* CdZn4SSe4 [I-4m2]: HSE06 calculated widest gap near the Fermi level 2.204 eV, calculated gap between filled and empty levels 2.204 eV
* BaGaAlS₄ [P4/nbm]: DD-RSH-CAM calculated widest gap near the Fermi level 4.718 eV, calculated gap between filled and empty levels 4.718 eV
* ordered Ga₀.₂₅Al₀.₇₅P₀.₅As₀.₅ [P4̄m2], neutral Al_{As} defect, 32-atom simulation cell: HSE06 calculated widest gap near the Fermi level 0.587 eV, calculated gap between filled and empty levels 0.000 eV, largest spin moment on one atom 0.000 μB
* PbSnO₃ [R3̄c], Si_{Sn} defect, substituted fraction x = 1/6: HLE16 calculated widest gap near the Fermi level 1.716 eV, calculated gap between filled and empty levels 1.716 eV [lab value: undoped PbSnO3 (Fd-3m): band gap 2.8 eV (powder, UV-vis diffuse reflectance)]
* AgIn5Te8 [P-42m]: evGW0@r2SCAN calculated widest gap near the Fermi level 1.127 eV, calculated gap between filled and empty levels 1.127 eV [lab value: band gap 1.11 eV (optical)]
* In2PSb [P1], neutral In-on-Sb antisite (site 1 of 2), 32-atom cell: HSE06 calculated widest gap near the Fermi level 0.310 eV, calculated gap between filled and empty levels 0.310 eV
* baryte (BaSO₄): GW (G₀W₀@r2SCAN) calculated widest gap near the Fermi level 8.980 eV, calculated gap between filled and empty levels 8.980 eV
* Sr₂TiPbO₆ [P2₁/c]: HSE06 calculated widest gap near the Fermi level 3.340 eV, calculated gap between filled and empty levels 3.340 eV
* NaHS [R3m], Te_{S} defect, substituted fraction x = 1/12: rVV10 calculated widest gap near the Fermi level 2.705 eV, calculated gap between filled and empty levels 2.705 eV
* alpha-cristobalite GeO2 [P41212], Se substituting for O, 1 in 16: r2SCAN calculated widest gap near the Fermi level 2.696 eV, calculated gap between filled and empty levels 2.696 eV [lab value: undoped GeO2 (rutile, P42/mnm): band gap 4.68 eV (10 K, optical absorption)]
* Hf₂PtSe₃Te₃, neutral V_{Hf} defect (next to 3 Se and 3 Te) in a sheet, 27-atom simulation cell: HSE06 calculated widest gap near the Fermi level 0.574 eV, calculated gap between filled and empty levels 0.000 eV
* ordered Sn₀.₂₅Ge₀.₇₅Se₀.₂₅Te₀.₇₅ [Pm]: rev-vdW-DF2 calculated widest gap near the Fermi level 0.528 eV, calculated gap between filled and empty levels 0.528 eV
* LaAuO [P4/nmm]: HSE06 calculated widest gap near the Fermi level 0.562 eV, calculated gap between filled and empty levels 0.562 eV
* M-YTaO4 [C2/c]: evGW0@r2SCAN calculated widest gap near the Fermi level 6.237 eV, calculated gap between filled and empty levels 6.237 eV [lab value: optical gap 5.0 eV (single crystal, absorption edge from Tauc plots of polarized transmittance)]
* Hg₃STe₂ [C2], Se_{S} defect, 25% Se-doped: PBEsol calculated widest gap near the Fermi level 0.468 eV, calculated gap between filled and empty levels 0.468 eV
* Cd4SSeTe2 [Amm2], neutral Cd-on-Te antisite, 32-atom cell: DD-r2SCANH calculated widest gap near the Fermi level 1.367 eV, calculated gap between filled and empty levels 1.367 eV
* BSF [P21/m], neutral S interstitial, 24-atom cell: HSE06+D3 calculated widest gap near the Fermi level 4.045 eV, calculated gap between filled and empty levels 4.045 eV
* clinoenstatite-type MgGeO₃: r2SCANh calculated widest gap near the Fermi level 4.366 eV, calculated gap between filled and empty levels 4.366 eV [lab value: MgGeO3 (Pbca): optical gap 5.68 eV (polycrystal, 295 K, diffuse reflectance)]
* Engel's salt (KMgH₉C₂O₁₀): optB88-vdW calculated widest gap near the Fermi level 5.422 eV, calculated gap between filled and empty levels 5.422 eV
* Al4NP3 [Amm2], Ga substituting for Al (next to 4 P), 1 in 24: HSE12 calculated widest gap near the Fermi level 0.629 eV, calculated gap between filled and empty levels 0.629 eV
* MgCu₂SiS₄ [Pmn2₁], Ta_{Cu} defect, substituted fraction x = 1/8: LDA calculated widest gap near the Fermi level 0.983 eV, calculated gap between filled and empty levels 0.000 eV [lab value: undoped MgCu2SiS4 (orthorhombic, Pmn21): band gap 3.2 eV]
* LiNbO3-type ZnTiO₃ [R3c]: PBEsol+U calculated widest gap near the Fermi level 3.182 eV, calculated gap between filled and empty levels 3.182 eV [lab value: ZnTiO3 (R-3): band gap 3.1 eV]
* KNa2PO3S [Cm]: DD-r2SCANH calculated widest gap near the Fermi level 7.304 eV, calculated gap between filled and empty levels 7.304 eV
* HgAl₂SeTe₃ [P1]: RS-DDH calculated widest gap near the Fermi level 2.016 eV, calculated gap between filled and empty levels 2.016 eV